At the a constant relaxation time in r2SCAN with spin-orbit coupling level, stannite Cu₂ZnSiTe₄ (temperature: 300, doping: 20) shows a Seebeck coefficient at 300 K and an electron concentration of 10²⁰ cm⁻³ in the constant relaxation time approximation of -63 μV/K and a p-type Seebeck coefficient S (CRTA, p = 10²⁰ cm⁻³, T = 300 K) of 93 μV/K.

According to RPA, on RPBE's structures, a (001)-oriented surface of Sm₂Ru₅Ga₉ (space group I4/mmm) has an adsorption energy of CO in the random phase approximation of -2.42 eV.

At the DFT (r2SCAN) level, a (0001)-oriented surface of UReB₃ (space group P6₃/mmc) shows a work function φ of 3.64 eV.

At the DFT (r2SCAN) level, the (10-1) surface of Hf15MoO32 (space group Cm) shows a surface energy γ of 1.35 J/m².

According to hybrid DFT (HSE06), TiSn₄O₁₀ (space group P-42₁m) has a net spin moment of 0.00 μB/atom.

According to harmonic phonons (r2SCAN+U+rVV10, with PBEsol+U's Born charges), CuV2O6 (space group P-1) has a lowest ω_opt(Γ) (r2SCAN+U, < 0 if imaginary) of 124 cm^-1, a r2SCAN+U maximum zone-center phonon frequency without the nonanalytic correction of 916 cm^-1, a minimum phonon frequency over cell-doubling q-points calculated with r2SCAN+U (negative values indicate imaginary modes) of 61 cm^-1, a largest imaginary phonon frequency (r2SCAN+U, reported as negative, 0 if none) of 0 cm^-1, a highest r2SCAN+U phonon frequency of 961 cm^-1 and a mean phonon wavenumber at the r²SCAN+U level of 406 cm^-1.

At the DFT (r2SCAN) level, SrCaLa8Si6O26 (space group P3) shows a density ρ of 5.18 g cm⁻³, an energy above the lowest-energy combination of other phases of 1 meV per atom and an atomisation energy per atom of 6.83 eV atom⁻¹.

According to DFT-PBEsol, Sr₂₃Ni₂₄GaO₇₂ (space group P1) has a calculated energy band gap of 0.26 eV.

At the DFT (r2SCAN) level, BaZn(CO₃)F₂ (space group P6₃/m) shows a shear modulus G of 35 GPa and a modulus of elasticity of 90 GPa.

According to DFT (r2SCAN), A15 V₃Au (space group Pm-3n) has a maximum magnetic moment on an individual atom of 1.15 μ_B, a saturation magnetization of 0.00 T, an abs((N_↑ − N_↓)/(N_↑ + N_↓)) at EF of 0.00 % and a magnetic energy difference ΔE = E_other − EFM (lowest-energy other order) of -40 meV per magnetic atom.

At the DFT (r2SCAN) level, beryllium diphosphide (space group C2/c) shows a formation energy of -0.40 eV atom⁻¹.

At the the study of a defect (r2SCAN, against HSE06's band edges) level, the point defect Feᵢ in Zn₂TaN₃ (space group Cmc2₁) shows a formation energy of the defect with the Fermi level at mid-gap, under growth conditions that favour it of 2.95 eV and an interstitial E_f at EF = Eg/2 (elemental chemical potential) of 2.82 eV.

At the the study of adsorption in HSE06+D4 (starting from r2SCAN's structures) level, a (10-1)-oriented surface of TiTa₅C₆ (space group C2/m) shows an E_ads(O) from HSE06+D4 of 0.01 eV.

At the hybrid DFT (HSE06) level, LiNbO3-type MgTiO3 (space group R3c) shows a calculated energy band gap of 5.12 eV. In experiments on MgTiO3 (geikielite, R-3), the band gap is 3.7 eV.

At the DFT-PBEsol level, Bi₂Ga₄O₉ (space group Pbam) shows a net spin moment of 0.00 μB/atom.

At the DFT (r2SCAN) level, a (11-21)-oriented surface of BaPt₃In₂ (space group P6/mmm) shows a work function φ of 3.80 eV.

At the DFT (r2SCAN) level, a (110)-oriented surface of Ni₅Al₃ (space group Cmmm) (spin-restricted) shows a surface energy γ of 2.29 J/m².

According to DFT (r2SCAN), aluminum tantalate (space group P2/c) has a density ρ of 7.50 g cm⁻³, an energy above the lowest-energy combination of other phases of 9 meV per atom and an atomisation energy per atom of 7.00 eV atom⁻¹. When AlTaO4 (alumotantite, Pbcn) is measured, the density is 7.47 g/cm³.

At the DFT (r2SCAN) level, cobalt (space group Fm-3m) (spin-restricted) shows a volume per atom of 9.9 Å3/atom. Experiment gives Co (Fm-3m) a volume of 11.13 Å³/atom (diffraction).

At the DFT (r2SCAN) level, NbNi₂B₂ (space group Pmmn) shows a formation energy of -0.34 eV atom⁻¹.

According to DFT (r2SCAN), Mn₂NbS₆ (space group C2/m) (remark: the magnetic order is undecided) has a maximum magnetic moment on an individual atom of 2.80 μ_B, a saturation magnetization of 0.34 T, an abs((N_↑ − N_↓)/(N_↑ + N_↓)) at EF of 75 % and a magnetic energy difference ΔE = E_other − EFM (lowest-energy other order) of 1 meV per magnetic atom.

According to the study of a defect in DD-RSH-CAM (in r2SCAN's lattice), the point defect Cuᵢ in ScGa₃N₄ (space group Cm) has a depth of the deepest CTL from the closest band edge (DD-RSH-CAM functional) of 1.44 eV.

According to DD-RSH-CAM, as a correction to r2SCAN+rVV10, a (110)-oriented surface of sodalite-type tetracalcium trialuminate (remark: a learned potential puts a cut that couldn't be used 1.15 J/m² lower) has an ionisation energy (DD-RSH-CAM) of 9.23 eV and an EA (DD-RSH-CAM) of 1.22 eV.

At the RPBE level, the (10-14) surface of WNiP2 (space group P63/mmc) shows a H adsorption energy (RPBE) of -0.69 eV.